Simulation summary

We ran r²SCAN+D3(BJ) on BeCl2 (beryllium chloride) (#164) and found that its volume per atom is 17 Å3/atom. Experiment gives BeCl2 (Ibam) a volume of 22.58 Å³/atom (diffraction). When orthorhombic barium fluoride is calculated with PBE, the ρ_calc is 5.225 g/cm^3, the ⟨dNN⟩ is 2.647 Å, the unit-cell parameter a is 6.791 Å, the lattice constant b is 4.109 Å, the lattice parameter c is 7.987 Å and the Ba-site bond length averaged over the 7 nearest neighbours is 2.691 Å. Experimentally, BaF2 (Pnma) has a density of 5.409 g/cm³ (orthorhombic). When MoSbF (#187) is calculated with rev-vdW-DF2, the magnetic moment is 0.3 μB/atom. When ZnSiO3 (zinc metasilicate) (#155) (+2.4% uniaxial deformation along [0001]) is calculated with PBE, the unit-cell parameter a is 4.949 Å, the lattice parameter c is 13.20 Å, the ρ_calc is 5.032 g/cm^3, the ⟨dNN⟩ is 1.861 Å, the shortest center-to-vertex distance in the Si coordination polyhedron is 1.809 Å and the largest Si–ligand distance in the first coordination shell is 1.875 Å. Measurements on unstrained ZnSiO3 (ilmenite, R-3) find a density of 5.253 g/cm³ (X-ray density, powder X-ray diffraction).